In the lab, unstrained CaMgC2O6 (dolomite, R-3) shows a = 4.809, c = 16.02 Å (powder XRD) and a density of 2.87 g/cm³.
Q: What does DFT-r2SCAN give for dolomite CaMgC2O6 (R-3) (+0.5% uniaxial strain along [0001])?
A: The a is 4.812 Å, the lattice constant c is 15.98 Å, the crystal density is 2.867 g/cm³, the mean nearest-neighbour distance is 1.478 Å, the min. O–1NN distance is 1.290 Å and the longest O bond length in the first coordination shell is 1.290 Å.

Task: estimate the DFT-r2SCAN result for AgAlSiS4 (I-4) (biaxially strained by -0.5% in the (001) plane).
Answer: a 5.703 Å, lattice constant c 9.485 Å, crystal density 3.134 g/cm³, mean nearest-neighbour distance 2.211 Å, min. Si–1NN distance 2.134 Å and longest Si bond length in the first coordination shell 2.134 Å

Experiment gives Au5Sn (R32) a = 5.092, c = 14.333 Å (diffraction) and a density of 17.08 g/cm³ (ζ', hcp).
Q: What does DFT-r2SCAN give for Au5Sn (R32)?
A: The a is 5.130 Å, the lattice constant c is 14.52 Å, the crystal density is 16.61 g/cm³ and the mean nearest-neighbour distance is 2.930 Å.

Measurements on unstrained SeO2 (selenolite, P42/mbc) find a density of 4.16 g/cm³ (calculated from X-ray cell).
Task: estimate the r²SCAN+D3(BJ) result for beta-selenious anhydride (biaxially strained by +0.8% in the (001) plane).
Answer: a 5.130 Å, cell parameter along the b axis 4.536 Å, lattice constant c 7.366 Å, crystal density 4.301 g/cm³, mean nearest-neighbour distance 1.685 Å and min. O–1NN distance 1.621 Å

Q: What does DFT-r2SCAN give for Ti2W3 (R-3m)?
A: The a is 4.485 Å, the lattice constant c is 13.72 Å, the crystal density is 13.49 g/cm³ and the mean nearest-neighbour distance is 2.702 Å.

In experiments on RbScO2 (β, P63/mmc) at ambient pressure, a = 3.25, c = 12.79 Å (X-ray diffraction).
Task: estimate the DFT-HSE06 result for RbScO2 (P63/mmc) (at 1.5 GPa).
Answer: a 3.236 Å, lattice constant c 12.71 Å, crystal density 4.679 g/cm³, mean nearest-neighbour distance 2.319 Å, min. Sc–1NN distance 2.152 Å and longest Sc bond length in the first coordination shell 2.152 Å

Experiment gives Cu2CdGeTe4 (I-42m) a = 6.13 Å and a density of 6.05 g/cm³ (tetragonal).
Task: estimate the DFT-r2SCAN result for stannite-type Cu2CdGeTe4.
Answer: a 6.183 Å, lattice constant c 12.00 Å, crystal density 5.956 g/cm³ and mean nearest-neighbour distance 2.614 Å

Task: estimate the DFT-r2SCAN result for Al3BN2P2 (P-4m2).
Answer: a 3.320 Å, lattice constant c 9.324 Å, crystal density 2.936 g/cm³, mean nearest-neighbour distance 1.956 Å, min. N–1NN distance 1.929 Å and longest N bond length in the first coordination shell 1.945 Å